{"compound": "Cd2BaO3", "space_group": "P-3m1", "method": "PBEsol", "remark": "doubtful", "mean high-frequency relative permittivity": 5.911, "mean long-wavelength refractive index": 2.431}
{"compound": "ZrPd2O6", "space_group": "P-31m", "system": "+1% uniaxial strain along [1-100]", "method": "PBEsol", "remark": "doubtful", "mean high-frequency relative permittivity": 10.22, "mean long-wavelength refractive index": 3.197}
{"compound": "cubic BaZrO3", "space_group": "Pm-3m", "system": "+2% uniaxial strain along [001], other dimensions held", "method": "LDA", "mean high-frequency relative permittivity": 4.924, "mean long-wavelength refractive index": 2.219, "birefringence (n_e − n_o)": -0.007, "measured": "unstrained BaZrO3 (Pm-3m): electronic permittivity 4"}
{"compound": "HgAg2SiTe2Se2", "space_group": "Pc", "method": "r2SCAN", "remark": "doubtful", "mean high-frequency relative permittivity": 9.083, "mean long-wavelength refractive index": 3.014}
{"compound": "ZrMg2O4", "space_group": "Pbam", "method": "SOGGA", "mean high-frequency relative permittivity": 3.852, "mean long-wavelength refractive index": 1.962}
{"compound": "SnHfSiGeO7", "space_group": "P1", "system": "-3.6% uniaxial strain along [001], other dimensions held", "method": "AK13", "mean high-frequency relative permittivity": 3.741, "mean long-wavelength refractive index": 1.934}
{"compound": "beta-Ga2Se3", "space_group": "Cc", "system": "+0.8% biaxial strain in the (001) plane", "method": "PBEsol", "remark": "doubtful", "mean high-frequency relative permittivity": 8.397, "mean long-wavelength refractive index": 2.898, "measured": "unstrained Ga2Se3 (F-43m): refractive index 2.7 (Wemple-DiDomenico fit to the index from reflectance below the gap); unstrained Ga2Se3 (phase not stated): electronic permittivity 8.9"}
{"compound": "Sr4Se3S", "space_group": "Pm-3m", "method": "PBEsol", "mean high-frequency relative permittivity": 5.276, "mean κ_lat (T = 300 K) [W/m·K]": 8.223, "average κ_L at 300 K (isotopically pure) [W/m·K]": 8.392, "mean long-wavelength refractive index": 2.297, "birefringence (n_e − n_o)": 0.000}